| formula | space group | experimental value | method | Fe spin moment [μ_B] |
|---|---|---|---|---|
| Fe3Al | Fm-3m | ordered moment = 1.5 μB (for Fe) | r²SCAN+D4 | 2.63 |
| tetragonal FeTe | P4/nmm | ordered moment = 2 μB (for Fe, approximate, slightly off-stoichiometric) | revTPSS | 2.02 |